Simulation summary

| Compound | Space group | Case | Functional | Volume [Å³/atom] | observed |
|---|---|---|---|---|---|
| orthorhombic calcium titanium oxide (CaTi₂O₄) | Cmcm | treated as non-magnetic | r2SCAN+U | 10.8 | CaTi2O4 (Cmcm): volume 10.87 Å³/atom (diffraction) |